Simulation summary

TiSi<sub>4</sub>C<sub>5</sub> (P3m1, trigonal)
functional: GFN1-xTB (tight binding)
remark: without LO-TO splitting
highest optical phonon frequency at Γ: 798 cm^-1

PbSc2RuO6 (R3), -1% biaxial strain in the (0001) plane
functional: SevenNet-l3i5 (machine-learned potential)
remark: without LO-TO splitting
highest optical phonon frequency at Γ: 580 cm^-1

Mg<sub>2</sub>Ga<sub>2</sub>S<sub>2</sub>Se<sub>3</sub> (P-3m1, trigonal)
functional: rVV10
remark: without LO-TO splitting
highest optical phonon frequency at Γ: 414 cm^-1

PdInAgCu (P4mm, tetragonal)
functional: PET-OMAD-S (machine-learned potential)
remark: without LO-TO splitting
highest optical phonon frequency at Γ: 176 cm^-1

YGe<sub>3</sub> (Cmcm, orthorhombic), under biaxial strain of +1.6% in the (010) plane
functional: MACE-MPA-0 (machine-learned potential)
remark: without LO-TO splitting
highest optical phonon frequency at Γ: 193 cm^-1

LiAgGa<sub>2</sub>S<sub>4</sub> (I-42m, tetragonal), under biaxial strain of +2.4% in the (001) plane
functional: HSE06
remark: without LO-TO splitting
highest optical phonon frequency at Γ: 376 cm^-1

L12 Ni<sub>3</sub>Si, uniaxial strain ε = +2% along [110]
functional: HSE06
remark: without LO-TO splitting
highest optical phonon frequency at Γ: 331 cm^-1

Sn<sub>4</sub>STe<sub>3</sub> (R-3m, rhombohedral), uniaxial strain ε = +2% along [11-20]
functional: r2SCAN
remark: without LO-TO splitting
highest optical phonon frequency at Γ: 180 cm^-1

MnCo (Pmma, orthorhombic), under biaxial strain of +1% in the (001) plane, other dimensions fixed
functional: r2SCAN
remark: without LO-TO splitting
highest optical phonon frequency at Γ: 302 cm^-1

NbMo2 (Cmcm)
functional: PET-OMAD-S (machine-learned potential)
remark: without LO-TO splitting
highest optical phonon frequency at Γ: 255 cm^-1

CsKTl<sub>2</sub>Pb<sub>2</sub> (P4mm, tetragonal)
functional: HSE06
remark: without LO-TO splitting
highest optical phonon frequency at Γ: 99 cm^-1

BaAu<sub>2</sub>GaGe (I-4m2, tetragonal)
functional: PBEsol
remark: without LO-TO splitting
highest optical phonon frequency at Γ: 174 cm^-1

MoP (P-6m2, hexagonal), uniaxial strain ε = +1.6% along [1-100]
functional: r2SCAN
remark: without LO-TO splitting
highest optical phonon frequency at Γ: 408 cm^-1
experiment: unstrained MoP (P-6m2): highest zone-centre phonon 409 cm⁻¹ (single crystal, Raman at room temperature)

AgSnF6 (P-1), +3% biaxial strain in the (001) plane
functional: r2SCAN
remark: without LO-TO splitting
highest optical phonon frequency at Γ: 598 cm^-1

Ba<sub>2</sub>TiNbO<sub>6</sub> (Fm-3m, cubic)
functional: PBEsol
remark: without LO-TO splitting
highest optical phonon frequency at Γ: 723 cm^-1

CuAlGaS<sub>3</sub>Br (Cm, monoclinic)
functional: r2SCAN
remark: without LO-TO splitting
highest optical phonon frequency at Γ: 456 cm^-1

Ca<sub>5</sub>B<sub>3</sub>O<sub>9</sub>F (Cm, monoclinic), +1.5% axial strain along [010] at fixed cross-section
functional: r2SCAN
remark: without LO-TO splitting
highest optical phonon frequency at Γ: 1331 cm^-1

SrAg<sub>2</sub>GaGe (I4mm, tetragonal)
functional: MACE-MPA-0 (machine-learned potential)
remark: without LO-TO splitting
highest optical phonon frequency at Γ: 173 cm^-1

CdAlSbS (R3m, rhombohedral)
functional: r2SCAN
remark: without LO-TO splitting
highest optical phonon frequency at Γ: 412 cm^-1

Pb<sub>2</sub>Cd<sub>2</sub>S<sub>3</sub>Se (R-3m, rhombohedral), under +3.6% shear between [1-100] and [0001]
functional: PET-MAD-S 1.6 (machine-learned potential)
remark: without LO-TO splitting
highest optical phonon frequency at Γ: 258 cm^-1

CaCuO<sub>2</sub> (P4/mmm, tetragonal)
functional: LDA
remark: without LO-TO splitting
highest optical phonon frequency at Γ: 632 cm^-1
experiment: CaCuO2 (infinite-layer, P4/mmm): highest zone-centre phonon 573 cm⁻¹ (film, 300 K, infrared reflectivity)

Ta3TiW4 (Cmmm)
functional: PBEsol
remark: without LO-TO splitting
highest optical phonon frequency at Γ: 273 cm^-1

TlSbF<sub>4</sub> (C2, monoclinic)
functional: SevenNet-l3i5 (machine-learned potential)
remark: doubtful: it relaxed to a cell whose proportions differ from the given one's by over 8%; without LO-TO splitting
highest optical phonon frequency at Γ: 490 cm^-1

Mg2Al2Se5 (P-3m1)
functional: rev-vdW-DF2
remark: without LO-TO splitting
highest optical phonon frequency at Γ: 460 cm^-1

Cu<sub>2</sub>ZnGeSeSTe<sub>2</sub> (Cm, monoclinic), in the unit cell of Cu<sub>2</sub>ZnSiSeSTe<sub>2</sub>
functional: r2SCAN
remark: without LO-TO splitting
highest optical phonon frequency at Γ: 316 cm^-1

CdAl<sub>2</sub> (Fm-3m, cubic)
functional: PET-OMat-S (machine-learned potential)
remark: without LO-TO splitting
highest optical phonon frequency at Γ: 205 cm^-1

V<sub>4</sub>Pd (Fmmm, orthorhombic)
functional: HSE06
remark: without LO-TO splitting
highest optical phonon frequency at Γ: 289 cm^-1

BrCl (Cmcm, orthorhombic)
functional: PBEsol+D4
remark: doubtful: it relaxed to a cell whose proportions differ from the given one's by over 8%; without LO-TO splitting
highest optical phonon frequency at Γ: 284 cm^-1

MoPt<sub>5</sub> (Cmmm, orthorhombic)
functional: EAM (force field)
remark: without LO-TO splitting
highest optical phonon frequency at Γ: 177 cm^-1

W<sub>2</sub>RuNi (Pmm2, orthorhombic)
functional: PBEsol
remark: without LO-TO splitting
highest optical phonon frequency at Γ: 238 cm^-1

scheelite SrWO4 (I41/a), +1.6% uniaxial strain along [110]
functional: r2SCAN+D3(BJ)
remark: without LO-TO splitting
highest optical phonon frequency at Γ: 934 cm^-1
experiment: unstrained SrWO4 (I41/a): highest zone-centre phonon 921 cm⁻¹ (room-temperature Raman scattering)

Lu<sub>3</sub>AuO<sub>6</sub> (P-1, triclinic), in the unit cell of Lu<sub>3</sub>CuO<sub>6</sub>
functional: r2SCAN
remark: without LO-TO splitting
highest optical phonon frequency at Γ: 706 cm^-1